SCAN gives defect chalcopyrite zinc gallium selenide [I-4, No. 82] an E_f of -0.7 eV/atom.

vdW-DF-cx gives B2 ScAl [Pm-3m] a lattice parameter a of 3.354 Å. Experimentally, ScAl (Pm-3m) has a = 3.388 Å.

optB88-vdW gives monazite cerium(III) phosphate a Ce spin magnetic moment ms of 0.95 Bohr magnetons.

revPBE predicts that α-potassium nitrate [Pnma, No. 62] has a volume of 19 Å³ per atom. Experiment gives it a volume of 15.96 Å³/atom (298 K, diffraction).

r2SCAN+D3 predicts that BaMn2P2 [I4/mmm, No. 139] has a lattice parameter a of 4.010 Å and a lattice constant c of 12.969 Å. Measurements on it find a = 4.038, c = 13.065 Å (ThCr2Si2-type tetragonal, 300 K, powder XRD).

rev-vdW-DF2 predicts that defect chalcopyrite mercury indium selenide has a lattice parameter a of 5.901 Å and a lattice constant c of 11.659 Å. Experiment gives it a = 5.764, c = 11.8 Å (defect chalcopyrite, 298 K).

vdW-DF3-opt2 predicts that pyrite-type osmium ditelluride has a calculated bandgap of 0.0 eV.

optB88-vdW predicts that lutetia [Ia-3, No. 206] has a C33 of 235 GPa, a C44 of 78.5 GPa and a C66 of 78.5 GPa.

GGA-PBE predicts that orthorhombic palladium diselenide [Pbca, No. 61] (remark: the highest of several in any direction) has a LO(Γ) frequency of 246 1/cm.

BLYP predicts that antifluorite K2O [Fm-3m] has a volume of 23 Å³ per atom. As measured, it has a volume of 22.22 Å³/atom (diffraction).

r2SCAN meta-GGA gives strontium nitrate [Pa-3, No. 205] a bulk modulus B0 of 37 GPa. In the lab, it shows a bulk modulus of 33.7 GPa (at 293 K).

r2SCAN meta-GGA predicts that α-zinc phosphide has an E_f of -0.3 eV/atom. In experiments on Zn3P2 (P42/nmc), the formation enthalpy is -39.5 kcal/mol (tetragonal, 298 K, from red phosphorus).